Calculated properties

## Y<sub>3</sub>LuO<sub>6</sub> in R3
DFT-LDA results
remark: doubtful
hole mass (harmonic mean over directions): 1.950 m_e

## Sr<sub>3</sub>TiRu<sub>2</sub>O<sub>9</sub> in Cmmm, +2.25% axial strain in the [100] direction
SevenNet-0 (machine-learned potential) results
volume: 13 Å³/atom

## AgP2BiSe6, sheet, +3% biaxial strain in its plane
HSE06@PBE results
ionization potential: 6.3 eV

## Ga<sub>8</sub>P<sub>7</sub>Sb in Cm
GFN1-xTB (tight binding) results
volume: 23 Å³/atom

## Rb<sub>2</sub>PtC<sub>2</sub> in P-3m1
GGA-PBEsol results
volume: 26 Å³/atom
experiment: volume = 26.08 Å³/atom (diffraction)

## TaNb5AsP5 in Cm
PET-MAD-S 1.6 (machine-learned potential) results
volume: 16 Å³/atom

## Zn<sub>6</sub>CN<sub>2</sub>Te in Pmn2<sub>1</sub>, +2.4% biaxial strain parallel to (100)
PET-MAD-S 1.6 (machine-learned potential) results
volume: 19 Å³/atom

## CoNi<sub>3</sub> in P4/mmm
GGA-PBEsol results
magnetic moment: 0.9 μB/atom
experiment: CoNi3 (alloy, Fm-3m): saturation moment per atom = 0.9625 μB (magnetic induction)

## PbGeCS in P3m1, -1% biaxial strain parallel to (0001)
PBE+D3(BJ) results
strain normal to the (0001) plane: 0.436 %

## Sb<sub>2</sub>S<sub>3</sub>, 2D sheet, isotropic in-plane strain of -1%
HSE results
electron affinity: 4.8 eV

## Ge<sub>2</sub>CN<sub>4</sub> in Aea2
GGA-PBEsol results
remark: doubtful
formation energy: 0.0 eV/atom

## CaMnSO2 in P4/mmm, at 2 GPa
GGA-PBE results
density of states within about 0.4 eV of the Fermi level: 0.273 states/eV per atom
largest spin moment on one atom: 2.531 μB

## fcc Co
GGA-PBE results
density of states within about 0.2 eV of the Fermi level: 1.192 states/eV per atom
mean Fermi velocity: 3.683 10⁵ m/s
spin polarisation near the Fermi level: -74.41 %
shear modulus (Hill average): 98.82 GPa
Young's modulus (Hill average): 255.2 GPa
elastic constant C11: 282.7 GPa
experiment: Young's modulus = 199.7 GPa (β (fcc), 298 K), C11 = 225 GPa (298 K); Co (P63/mmc): shear modulus = 75 GPa

## SnGeTe<sub>2</sub> in R-3m
GGA-PBE results
remark: doubtful: the gap is so narrow that the bands may be crossed or inverted
theoretical smallest direct gap: 0.167 eV

## Sc2CrFeO6 in R3
GGA-PBE results
largest spin moment on one atom: 3.597 μB

## PtNiTe<sub>2</sub> in R3m, +1% biaxial strain parallel to (0001)
PBE+D3(BJ) results
lattice constant a: 3.917 Å
lattice constant c: 18.72 Å
density: 10.20 g/cm³
mean distance to the nearest neighbour: 2.549 Å
shortest distance from Te to its first shell of neighbours: 2.489 Å
longest distance from Te to its first shell of neighbours: 2.619 Å

## Ga<sub>8</sub>Se<sub>7</sub>S in Cm
MACE-MPA-0+D3(BJ) (machine-learned potential) results
formation energy: -0.6 eV/atom

## InGaAlN3 in Cmc21
MACE-MPA-0 (machine-learned potential) results
bulk modulus: 150 GPa

## HfMo in Cmmm
DFT-LDA results
density of states within about 0.2 eV of the Fermi level: 1.081 states/eV per atom
mean Fermi velocity: 5.289 10⁵ m/s

## RbBr in Pm-3m, +2% biaxial strain parallel to (001)
r²SCAN results
theoretical smallest direct gap: 5.043 eV
experiment: unstrained RbBr (Fm-3m): band gap = 7.2 eV

## SnSi<sub>3</sub>Ge<sub>4</sub> in P3m1, -1% biaxial strain parallel to (11-20)
GGA-PBEsol results
density of states within about 0.2 eV of the Fermi level: 0.046 states/eV per atom
energy relative to the unstrained cell: 2.416 meV/atom
mean in-plane stress, positive in tension: -1.577 GPa

## hcp Y in P6<sub>3</sub>/mmc, -1.2% biaxial strain parallel to (0001)
r²SCAN results
lowest optical phonon at the zone centre (negative if imaginary): 83.41 cm⁻¹

## rock salt AgCl, +1.5% axial strain in the [110] direction
GFN1-xTB (tight binding) results
remark: doubtful
hole mass (harmonic mean over directions): 0.932 m_e

## cubic PbTiO3 in Pm-3m
GW (G₀W₀@PBE) results
theoretical band gap: 3.0 eV

## InS in I4/mcm, -0.75% axial strain in the [001] direction
GGA-PBE results
mean transverse strain: 0.184 %

## KCs<sub>3</sub>BrICl<sub>2</sub> in P4/mmm, +3% shear deformation between [001] and [100]
PET-OMat-S (machine-learned potential) results
energy relative to the unstrained cell: 0.474 meV/atom
shear stress: 0.109 GPa

## InAlO<sub>3</sub> in R3m
MACE-MPA-0 (machine-learned potential) results
lowest optical phonon at the zone centre (negative if imaginary): -130.7 cm⁻¹

## LiSbTe<sub>2</sub> in P-3m1
GGA-PBEsol results
volume: 27 Å³/atom

## Cs<sub>4</sub>SnTeS<sub>3</sub> in Cc
MACE-MPA-0 (machine-learned potential) results
formation energy: -0.9 eV/atom

## Ba<sub>2</sub>Sb<sub>2</sub>O<sub>5</sub> in P2<sub>1</sub>/c
WC results
remark: doubtful: it includes the strain energy of another functional's geometry
formation energy: -2.1 eV/atom

## Dy<sub>9</sub>Fe<sub>2</sub>P<sub>4</sub> in P4/mbm
GGA-PBE results
formation energy: -0.8 eV/atom

## Mn<sub>2</sub>STe in R-3m
PET-OMat-S (machine-learned potential) results
remark: without LO-TO splitting
highest zone-center phonon: 233 cm-1